Computed values

WMnFeAl [F-43m] by PBEsol -> elastic modulus C44 152.6 GPa, Poisson's ratio (Voigt–Reuss–Hill average) 0.261, longitudinal wave velocity of the polycrystalline aggregate 6.519 km s⁻¹, transverse elastic wave velocity in the polycrystal 3.708 km s⁻¹, θ_D^el 533.2 K
MgCdCu4O6 [Pmm2] by HSE03 (remark: doubtful: a missing or small moment may come from starting with too little spin, or none) -> density of states within about 0.4 eV of the Fermi energy 0.244 states/eV per atom
monoclinic As1 Bi3 S2 Se4 [Cm] by HSEsol -> computed energy band gap 0.77 eV
ZnNi [R-3m] by r2SCAN -> product of resistivity and electron mean free path along the c direction 6.013 10⁻¹⁶ Ω m²
NaScSe2 [P-3m1] by MS2 -> computed energy band gap 1.67 eV
orthorhombic Al3 As1 P2 [Imm2], under 1 GPa by DD-r²SCANH -> computed minimum direct band gap 2.478 eV
Sc2InAlN4 [R3m], +2.25% biaxial strain in the (0001) plane by PET-OMAD-S (machine-learned potential) -> cell volume per atom 11.2 Å^3/atom
monoclinic Al3 Mg3 O2 S1 Sb3 [Cm] by HSE06 (remark: doubtful: the cell's symmetry or starting geometry may have kept it from a lower structure) -> density of states within about 0.4 eV of the Fermi energy 0.057 states/eV per atom
rhombohedral Al4 P3 Sb1 [R3m], +2.4% axial strain in the [0001] direction by PET-MAD-S 1.6 (machine-learned potential) -> average lattice thermal conductivity at 300 K 31.10 W m-1 K-1, lattice thermal conductivity perpendicular to the c axis at 300 K 40.67 W m-1 K-1, direction-averaged lattice contribution to the thermal conductivity at 300 K with every element isotopically pure 31.36 W m-1 K-1
Y2N [I41/amd] by PET-OMat-S (machine-learned potential) -> cell volume per atom 20.9 Å^3/atom
monoclinic Cd1 Pb2 S6 Sn3 [C2/m] by ωB97X (remark: doubtful) -> computed energy band gap 5.08 eV
monoclinic Lu1 O8 Sc1 Ta2 [C2] by MACE-MPA-0 (machine-learned potential) -> heat of formation -3.38 eV/atom
tetragonal P3 Y2 Zr1 [I4/mmm] by PBEsol -> density of states within about 0.2 eV of the Fermi energy 0.260 states/eV per atom, Hill shear modulus 72.25 GPa, Young's modulus (Voigt–Reuss–Hill average) 177.3 GPa, elastic modulus C11 197.3 GPa, elastic modulus C12 97.34 GPa, elastic modulus C13 28.11 GPa
hexagonal Ni2 Sb1 Sn1 [P-6m2] by MACE-MPA-0 (machine-learned potential) -> cell volume per atom 17.7 Å^3/atom
rhombohedral As1 Ga1 Te2 [R-3m] by LDA -> density of states within about 0.2 eV of the Fermi energy 0.181 states/eV per atom, average v_F 5.061 10⁵ m/s
PdCoO2 delafossite, +2.4% biaxial strain in (0001), no Poisson relaxation by PBEsol (remark: without LO-TO splitting) -> ω_max(Γ) 653 cm-1; vs measured: unstrained PdCoO2 (delafossite, R-3m): highest zone-centre phonon 730 cm⁻¹ (single crystal)
rhombohedral Ge1 Si1 [R-3m], ε_biax = +3% in the (11-20) plane by Tersoff (force field) (remark: without LO-TO splitting) -> ω_max(Γ) 490 cm-1; vs measured: Si0.5Ge0.5 (diamond-type random alloy, Fd-3m): highest zone-centre phonon 490 cm⁻¹ (film, 300 K, Raman scattering)
CsKRbBiF6 [R3] by PBEsol (remark: doubtful) -> hole effective mass (harmonic mean over directions) 3.173 m0
Hf8Pd [I4/mmm] by r²SCAN+SOC -> cell volume per atom 21.2 Å^3/atom
tetragonal Al1 Ga2 In1 Sb4 [P-42m] by LDA (remark: without LO-TO splitting) -> ω_max(Γ) 316 cm-1
Cs2TiTeO6 [Fm-3m] by LDA (remark: doubtful: it includes the strain energy of another functional's geometry) -> heat of formation -1.93 eV/atom
cubic Co1 Pt3 [Pm-3m] by r²SCAN+SOC (remark: doubtful: the run may have ended in a false, metastable or unconverged electronic or spin state) -> density of states within about 0.2 eV of the Fermi energy 1.365 states/eV per atom, maximum local spin moment 2.239 μB, maximum absolute local orbital moment 0.085 μB; vs measured: ordered moment 1.64 μB (L1_2 ordered, for Co, bulk, chemically ordered, polarized neutron scattering)
monoclinic Cd1 I1 Sb1 [P21/m] by r²SCAN+D3(BJ) -> minimum optical phonon frequency ω_min at the Γ point (imaginary modes negative) 13.91 cm-1
trigonal Cs1 Hg1 I6 In1 [P312] by r2SCAN -> minimum optical phonon frequency ω_min at the Γ point (imaginary modes negative) 22.77 cm-1, mean electronic dielectric constant ε_∞ 3.821, long-wavelength index of refraction (isotropic average) 1.955